[HSE06] Ba2LaTaO6 (R-3): average volume per atom = 16.1 Å³ per atom
[r2SCAN] Rb₂Cu₂HfS₄ (C222): average volume per atom = 24.2 Å³ per atom
[r2SCAN] In₂Al₃P₄Sb (R3m): average volume per atom = 24.3 Å³ per atom
[SOGGA] Cu₃Zn₂Al (Cmmm): average volume per atom = 12.4 Å³ per atom
[BEEF-vdW] CaScAu₂Ga₂ (P-3m1): average volume per atom = 21.0 Å³ per atom
[PET-OMat-S+D3(BJ) (machine-learned potential)] Sn₇GeAs₈Se₈ (P2): average volume per atom = 27.9 Å³ per atom
[WC] TiSiC2 (R3m), -1% uniaxial strain along [0001]: average volume per atom = 11.5 Å³ per atom
[MACE-MPA-0 (machine-learned potential)] germanium (Cmmm): average volume per atom = 19.6 Å³ per atom; vs experimental value: Ge (Fd-3m): volume 22.64 Å³/atom (298 K, diffraction)
[PBEsol] Al₃B₃As₄Sb₂ (P3m1), -0.75% isotropic strain within the (0001) plane: average volume per atom = 19.4 Å³ per atom
[SCAN] TiAl3-type Pd₃In, at p = 7.5 GPa: average volume per atom = 15.2 Å³ per atom
[r2SCAN] In₃Ga₃AlAs₇ (R3m): average volume per atom = 25.2 Å³ per atom
[BEEF-vdW] SrNiCuGa (R3m): average volume per atom = 20.8 Å³ per atom
[PET-OMat-S (machine-learned potential)] Sc2NiZn (Cmmm): average volume per atom = 17.3 Å³ per atom
[PBEsol] InAl₃PAs₃ (Pmm2), at p = 2 GPa: average volume per atom = 22.8 Å³ per atom
[optB88-vdW] GeSi₂ (P-3m1): average volume per atom = 21.6 Å³ per atom
[BLYP] Hf2CSb (P63/mmc): average volume per atom = 18.3 Å³ per atom
[PBEsol] ThCr2Si2-type LaCo₂P₂ (I4/mmm), at p = 6 GPa: average volume per atom = 14.7 Å³ per atom
[BEEF-vdW] PtPdTe₃S (P3m1): average volume per atom = 24.2 Å³ per atom
[LDA] Cd₂Pb₂SeS₃ (C2): average volume per atom = 22.6 Å³ per atom
[r2SCAN+D3(BJ)] SrZnAsI (R-3m): average volume per atom = 29.5 Å³ per atom
[HSE06] La₂AlZn (Cmmm): average volume per atom = 27.4 Å³ per atom
[r2SCAN] HfZrN2O (I4mm): average volume per atom = 17.5 Å³ per atom
[LDA] GaAlAs₂ (P3m1): average volume per atom = 22.2 Å³ per atom
[HSEsol] In5N2P2As (R3m): average volume per atom = 21.2 Å³ per atom